Calculated properties

Q: What does GGA-PBE give for Mo3Co8Al (R3m)?
A: The cell volume per atom is 12.1 Å³ per atom.

Q: What does GGA-PBE give for kieserite-type H2CoSeO5 ((001)-plane biaxial strain: -2%)?
A: The cell volume per atom is 10.8 Å³ per atom.

When unstrained Ni3Pb2S2 (R-3m) is measured, the volume is 17.51 Å³/atom (diffraction).
Q: What does GGA-PBE give for Ni3Pb2S2 (R-3m) (+3% biaxial strain in the (0001) plane)?
A: The cell volume per atom is 19.0 Å³ per atom.

Task: estimate the MACE-MPA-0 (machine-learned potential) result for Fe2Co3Ni3 (P4mm) (+4.5% biaxial strain in the (110) plane).
Answer: cell volume per atom 12.0 Å³ per atom

When unstrained MnBi (P63/mmc) is measured, the volume is 24.50 Å³/atom (diffraction).
Q: What does AM05 give for MnBi (P63/mmc) (-1.2% biaxial strain in the (0001) plane)?
A: The cell volume per atom is 21.6 Å³ per atom.

Task: estimate the PET-OMAD-S (machine-learned potential) result for ordered Mg0.6Zn0.4O (C2/m).
Answer: cell volume per atom 9.5 Å³ per atom

Q: What does GGA-PBEsol give for Ni3PtSi4 (Pm) (uniaxially strained by +1.2% along [001])?
A: The cell volume per atom is 12.7 Å³ per atom.

Q: What does PET-OMat-S (machine-learned potential) give for Be2Ru (P63/mmc)?
A: The cell volume per atom is 9.6 Å³ per atom.